DFT results

PBE run on KMnP [P4/nmm] (remark: not the ground state) finished: average DOS within approximately ±0.2 eV of the Fermi level = 0.745 states/eV per atom, degree of spin polarisation around EF = -45.10 %, largest single-site spin moment (m_max) = 1.755 μ_B; vs lab value: ordered moment 3.96 μB (powder, for Mn, 12 K, neutron diffraction)
LDA run on SnSb [P6/mmm, no. 191], at 1.5 GPa finished: average DOS within approximately ±0.2 eV of the Fermi level = 0.484 states/eV per atom, mean Fermi speed = 14.02 10⁵ m/s
PET-MAD-S 1.6 (machine-learned potential) run on RuO₂ [P4₂/mnm, no. 136] finished: lowest zone-centre optic mode frequency (negative when imaginary) = 170.8 1/cm
PBE run on Al₆Se₅S, two-dimensional structure finished: E_vac − E_VBM = 5.88 eV
PBEsol run on MoTe₂, two-dimensional structure, -1.6% uniaxial strain in its plane, at right angles to a shortest lattice vector finished: calculated band gap = 1.20 eV
GW (G0W0@LDA) run on wurtzite Si₀.₅Ge₀.₅ finished: calculated minimum vertical band gap = 0.823 eV
PET-OMat-S+D3(BJ) (machine-learned potential) run on AlBN₂ [P-4m2, no. 115], -1.2% biaxial strain in the (001) plane finished: average volume per atom = 7.9 Å³/atom
SevenNet-0 (machine-learned potential) run on Sr3Hf2NbO9 [P-3m1] finished: ΔEf = -3.16 eV per atom
LDA run on AlCu [P-6m2, no. 187], -1% uniaxial strain along [1-100] finished: average volume per atom = 12.6 Å³/atom; vs lab value: unstrained AlCu (C2/m): volume 14.03 Å³/atom (diffraction)
GLLB-SC run on WMoSe₂Te₂ [P3m1, no. 156], +4.5% shear strain between [11-20] and [0001] (remark: doubtful: the differences between the cells may be largely numerical noise or rounding) finished: electron effective mass m* = 0.48 m0
PBEsol run on Pb₃S₂Se [I4/mmm, no. 139], -0.5% biaxial strain in the (001) plane finished: strain energy = 0.709 meV/atom, ⟨σ∥⟩ (tension positive) = -0.805 GPa
LDA run on ordered CdS₀.₂₅Se₀.₇₅ [P4/mmm, no. 123] (remark: doubtful: it includes the strain energy of another functional's geometry) finished: ΔEf = -0.48 eV per atom